[vdW-DF2] Mo2 S2 Te4 W1 [P3m1], -1% uniaxial strain along [11-20]: volume = 26.4 Å3/atom
[HSE06+D3] H4 Pb1 [C2/c]: volume = 17.0 Å3/atom
[rev-vdW-DF2] S [P21/c], at 8 GPa: volume = 18.3 Å3/atom [lab value: S (P21/c) at ambient pressure: volume = 24.41 Å³/atom (diffraction)]
[MACE-MPA-0 (machine-learned potential)] CaLaZn [I4mm], +1.6% uniaxial strain along [100]: volume = 31.3 Å3/atom
[SevenNet-l3i5 (machine-learned potential)] Ga7 P5 Sb2 [R3m], -1.5% biaxial strain in the (10-10) plane: volume = 22.7 Å3/atom
[rVV10] C10H4Cl2N2S [P-1], at 1.5 GPa: volume = 11.5 Å3/atom [lab value: C10H4Cl2N2S (P-1) at ambient pressure: volume = 13.25 Å³/atom (299 K, diffraction)]
[r²SCAN] S1 Se3 Zn4 [Pm]: volume = 21.9 Å3/atom
[r²SCAN] Mg2ZnAs2 [Ibam], -3% uniaxial strain along [001]: volume = 19.6 Å3/atom
[LDA] Bi1 K2 O4 Sb1 [C2]: volume = 17.4 Å3/atom
[PET-OMAD-S (machine-learned potential)] Ge1 Hf1 O3 [Pm-3m], at 9 GPa: volume = 12.8 Å3/atom
[r²SCAN] O8 Ti1 Zr3 [I-42m]: volume = 11.1 Å3/atom
[N12] Fe5 V1 [Cmmm] (remark: doubtful): volume = 11.1 Å3/atom
[PBEsol] Au1 In4 Pd5 [P4/mmm], +1% biaxial strain in the (100) plane: volume = 16.9 Å3/atom
[r²SCAN] Cr4 Mo3 [C2/m]: volume = 13.3 Å3/atom
[PET-OMat-S (machine-learned potential)] Cd1 Hg4 Se2 Te3 [C2/m], at 1.5 GPa: volume = 26.5 Å3/atom
[r²SCAN] Ba2 Mn1 S6 U1 [Fm-3m], +1.5% uniaxial strain along [110]: volume = 25.2 Å3/atom
[MEAM (force field)] Mo1 Pt3 [Pmmn]: volume = 14.9 Å3/atom
[vdW-DF-cx] Au1 Ge1 Y1 Zn2 [I4mm]: volume = 18.4 Å3/atom
[r²SCAN] D022 VPt3 [I4/mmm], -3% uniaxial strain along [001]: volume = 14.6 Å3/atom [lab value: unstrained VPt3 (I4/mmm): volume = 14.36 Å³/atom (diffraction)]
[r²SCAN] B1 C4 Cu1 N4 [P-43m]: volume = 15.6 Å3/atom
[OFR2] Ag1 Cu2 Ru1 [P2/m], +3.6% biaxial strain in the (001) plane: volume = 14.0 Å3/atom
[SOGGA] CsScSe2 [C2/c]: volume = 36.9 Å3/atom
[r²SCAN+D3(BJ)] C4 Cl3 Co1 O4 Pb1 [R3]: volume = 20.1 Å3/atom
[r²SCAN] Te4 Ti3 [C2/m]: volume = 24.3 Å3/atom
[MACE-MPA-0 (machine-learned potential)] Ir2Pt3Ni2 [R3m]: volume = 14.1 Å3/atom
[GFN1-xTB (tight binding)] RuRh8 [I4/mmm], -2% biaxial strain in the (001) plane: volume = 13.9 Å3/atom
[r²SCAN+D3(BJ)] C3H5AuFN [P21/m]: volume = 10.3 Å3/atom
[PET-OMAD-S (machine-learned potential)] Si8 Ta1 W3 [C2/m]: volume = 13.6 Å3/atom
[PET-MAD-S 1.6 (machine-learned potential)] BeAg2GeTe4 [Ama2]: volume = 29.1 Å3/atom
[Stillinger-Weber (force field)] Cd1 Hg2 S2 Se1 [Cmc21], at 1.5 GPa: volume = 25.4 Å3/atom
[PBEsol] Te [P3121], -1.2% uniaxial strain along [0001] (remark: doubtful: it relaxed to a cell whose proportions differ from the given one's by over 8%): volume = 31.7 Å3/atom [lab value: unstrained Te (P3221): volume = 33.77 Å³/atom (diffraction)]
[rVV10] Mo3 S7 Se1 W1 [P3m1]: volume = 18.9 Å3/atom